Computed values

[r²SCAN+SOC] CuInAg in P2₁/m, #11, on the lattice of CuInSn: density of states N(E) averaged over approximately E_F ± 0.2 eV = 0.352 states/eV per atom
[r²SCAN+D3(BJ)] ZrHf₂S₃Se₃ in P3m1, #156: average electron effective mass = 0.62 m₀
[PET-OMat-S (machine-learned potential)] Ti6Al2N in P-3m1: incompressibility = 126 GPa
[AM05] MnCdSe₂ in R3̄m, #166, on the lattice of MnHgSe2: net magnetic moment μ = 0.65 μB per atom
[r²SCAN] MgCdHg4Te6 in P3m1 (remark: doubtful: the gap is so narrow that the bands may be crossed or inverted): calculated E_g = 0.04 eV
[GFN1-xTB (tight binding)] ordered GaAs₀.₈Sb₀.₂ in R3m, #160, on the lattice of In5As4Sb (remark: without LO-TO splitting): highest-frequency Γ mode without LO–TO splitting = 189 cm^-1
[r²SCAN] HfRu2B2 in I4/mmm: lowest ω_opt(Γ) (< 0 if imaginary) = 119.6 cm^-1
[PBEsol] Sr₂NbSnO₆ in I4/m, #87: cell volume per atom = 13.6 Å³ per atom
[MACE-MPA-0 (machine-learned potential)] Hf₃C₂N in P3̄m1, #164: Hill-averaged shear modulus G_H = 190.6 GPa, Hill Young's modulus E_H = 463.8 GPa, stiffness matrix element C11 = 544.0 GPa, stiffness matrix element C12 = 157.0 GPa, stiffness matrix element C13 = 142.6 GPa, stiffness matrix element C33 = 489.1 GPa
[PBEsol] In₂BiSbSe₄ in P2/m, #10, -1.6% biaxial strain in the (001) plane: cell volume per atom = 26.3 Å³ per atom
[mTASK] Mn3HgTe4 in P1, +3% uniaxial strain along [010]: net magnetic moment μ = 0.00 μB per atom
[PBEsol] MgHg₂ZnTe₄ in Pmm2, #25, on the lattice of CdHg2ZnTe4 (remark: without LO-TO splitting): highest-frequency Γ mode without LO–TO splitting = 245 cm^-1
[PBEsol] La₂PTe in R3̄m, #166: cell volume per atom = 29.5 Å³ per atom
[rev-vdW-DF2] Ir2SbAsTe2 in Pm: cell volume per atom = 22.8 Å³ per atom
[sX-LDA] PbSeS in Pmn2₁, #31: calculated E_g = 0.56 eV
[PBEsol] Y₃NiZn₂Al₃ in P6̄2m, #189: lowest ω_opt(Γ) (< 0 if imaginary) = 117.0 cm^-1, phonon-limited basal-plane resistivity at 300 K = 76.08 uOhm cm, phonon contribution to the c-axis resistivity at 300 K = 41.81 uOhm cm, e-ph coupling constant = 0.494, average distance an electron travels between collisions at 300 K = 3.690 nm
[r²SCAN] K₂Na₂HfTe₄ in C222, #21 (remark: without LO-TO splitting): highest-frequency Γ mode without LO–TO splitting = 225 cm^-1
[evGW0@r²SCAN] CsGaAsH in P3m1: calculated E_g = 2.00 eV
[PBEsol] Al4Se3S2 in C2/m: E_f = -0.76 eV atom⁻¹
[PBEsol] ScN in R3m, #160: lowest ω_opt(Γ) (< 0 if imaginary) = 86.27 cm^-1, average high-frequency dielectric constant = 6.723, long-wavelength refractive index n_∞ averaged over polarisation directions = 2.593, double refraction (n_e − n_o) = 0.060; vs expt.: ScN (Fm-3m): electronic permittivity 8.3 (film, spectroscopic ellipsometry), refractive index 2.46
[PET-OMAD-S (machine-learned potential)] L12 Pd₃Sn, -1.5% biaxial strain in the (111) plane (remark: without LO-TO splitting): highest-frequency Γ mode without LO–TO splitting = 220 cm^-1
[mBJ] PbHgSSe in P3m1, #156: directional harmonic mean hole mass ⟨1/m_h*⟩⁻¹ = 0.865 m₀
[PBEsol] WNi₃ in Pm3̄n, #223 (remark: doubtful): electrical resistivity at 300 K = 46.1 uOhm cm
[PBEsol] chalcopyrite CdGeAs₂, +1.5% uniaxial strain along [110]: cell volume per atom = 25.1 Å³ per atom
[HSE06] Cs2Pb2Br3Cl3 in Cm: volumetric mass density = 4.542 g/cc, mean NN distance = 3.072 angstrom, a = 15.04 angstrom, lattice parameter b = 4.451 angstrom, unit cell dimension c = 11.21 angstrom, lattice angle β of the conventional cell = 90.25 degrees
[PBEsol] Tl2PtF6 in Fm-3m: cell volume per atom = 17.2 Å³ per atom
[PET-OMat-S (machine-learned potential)] FeZr₂ in I4/mcm, #140: ω_max(Γ) of the simulation cell = 227.0 cm^-1
[r²SCAN] Sr₂BiSbO₆ in R3̄, #148, at 8 GPa (remark: without LO-TO splitting): highest-frequency Γ mode without LO–TO splitting = 734 cm^-1
[r²SCAN] orthorhombic LaGaO₃, +1.5% shear strain between [001] and [010] (remark: without LO-TO splitting): highest-frequency Γ mode without LO–TO splitting = 708 cm^-1
[r²SCAN+D3(BJ)-ATM] CsRbLiBi in P2₁/m, #11: average electron effective mass = 0.17 m₀
[AM05] Ta₂FeCoNi₄ in Cmmm, #65: net magnetic moment μ = 0.28 μB per atom
[r²SCAN] YTiCu in P4/nmm, #129: cell volume per atom = 20.2 Å³ per atom